DFT results

Crystal; Space group; Case; Theory; Result; expt.
trigonal Y6Nb3C8; P-31m; compare: mixture; GGA-PBEsol; "volume in PBEsol 14.57 Å³ per atom; formation energy in PBEsol -0.390 eV per atom; largest moment on an atom in PBEsol 0.00 μB"; -
anatase-type ZrO2; I41/amd; compare: structure; GGA-PBEsol; "volume in PBEsol 14.19 Å³ per atom; formation energy in PBEsol -3.470 eV per atom"; "ZrO2 (P21/c): volume 11.74 Å³/atom (diffraction); ZrO2 (monoclinic, P21/c): formation enthalpy -261.5 kcal/mol (298 K)"
tetragonal SrY2Sc2Si2S; P4/nmm; compare: mixture; GGA-PBEsol; "volume in PBEsol 23.23 Å³ per atom; formation energy in PBEsol -1.059 eV per atom; largest moment on an atom in PBEsol 0.08 μB"; -
hexagonal La3TiSb5; P6_3/mcm; compare: elements; GGA-PBEsol; "volume in PBEsol 26.64 Å³ per atom; formation energy in PBEsol -1.051 eV per atom"; -
tetragonal La2MgSi2; P4/mbm; compare: mixture; GGA-PBEsol; "volume in PBEsol 24.49 Å³ per atom; formation energy in PBEsol -0.684 eV per atom"; -
hexagonal CuMo2N3; P-6m2; compare: mixture; GGA-PBEsol; "volume in PBEsol 10.49 Å³ per atom; formation energy in PBEsol -0.453 eV per atom"; -
MgPt3; Pm-3m; compare: mixture; GGA-PBEsol; "volume in PBEsol 14.94 Å³ per atom; formation energy in PBEsol -0.569 eV per atom"; "formation enthalpy -178 kJ/mol, or -0.4612 eV/atom (powder, 298 K, solution calorimetry in tin); MgPt3 (P4/mmm): volume 14.00 Å³/atom (diffraction)"
cubic TiWMn2; Fm-3m; compare: elements; GGA-PBEsol; "volume in PBEsol 12.78 Å³ per atom; formation energy in PBEsol -0.230 eV per atom"; -